DFT results

## Mg3HfTi2Ir3Al3 in Imm2
r²SCAN results
theoretical band gap: 1.22 eV

## wurtzite gallium monophosphide in P63mc
MS-B86bl results
volume: 20.7 Å³/atom
expt.: GaP (F-43m): volume = 20.24 Å³/atom (diffraction)

## CaCuGe in P-6m2
mBEEF results
remark: doubtful: it relaxed to a cell whose proportions differ from the given one's by over 8%
volume: 20.6 Å³/atom
expt.: CaCuGe (Pna21): volume = 19.46 Å³/atom (diffraction)

## Y2O2Te in I4/mmm, -0.8% biaxial strain in the (110) plane
r²SCAN results
volume: 19.0 Å³/atom

## IrPdCuGa in F-43m, at 5 GPa
MS2 results
density of states within about 0.2 eV of the Fermi level: 0.349 states/eV per atom
mean Fermi velocity: 5.674 10⁵ m/s

## Hf4PtS6Se4 in P3m1
r2SCAN+D3(BJ)-ATM results
hole mass (harmonic mean over directions): 0.350 m_e

## GeSb2Te4 (GST-124) in R3m, +1% axial strain in the [11-20] direction
rVV10 results
remark: without LO-TO splitting
highest zone-center phonon: 170 cm-1
expt.: GeSb2Te4 (alloy, R-3m): highest zone-centre phonon = 172.5 cm⁻¹ (film, Raman scattering at 633 nm)

## ZrTaSi in I4/mmm, +4.5% shear strain between [001] and [100]
LDA results
density of states within about 0.2 eV of the Fermi level: 0.487 states/eV per atom
energy relative to the unstrained cell: 9.609 meV/atom
shear stress: 3.932 GPa

## Ca2Ga4Se7S in Pm
GGA-PBEsol results
formation energy: -1.01 eV/atom

## AgBO2 (silver metaborate) in C2/c
evGW@r2SCAN results
theoretical band gap: 4.19 eV

## Ta5NbC3 in P3m1
MACE-MPA-0 (machine-learned potential) results
formation energy: -0.62 eV/atom

## V2Al3 in C2/m, -2% uniaxial strain along [001]
PET-OMAD-S (machine-learned potential) results
lowest optical phonon at the zone centre (negative if imaginary): 207.3 cm⁻¹

## Ti3W3Au2 in R32
GGA-PBEsol results
remark: without LO-TO splitting
highest zone-center phonon: 316 cm-1

## Na2SrI4 in C2/m
GGA-PBEsol results
static dielectric constant: 6.6

## La3CuGe3 in Imm2, -2% biaxial strain parallel to (001)
r²SCAN results
lattice constant a: 4.107 Å
lattice constant b: 4.379 Å
lattice constant c: 18.92 Å
density: 6.813 g/cm³
mean distance to the nearest neighbour: 2.734 Å
shortest distance from Ge to its first shell of neighbours: 2.371 Å

## PtCu2Al in I-4m2, at the lattice parameters of PtNi2Al
GGA-PBEsol results
lowest optical phonon at the zone centre (negative if imaginary): 128.3 cm⁻¹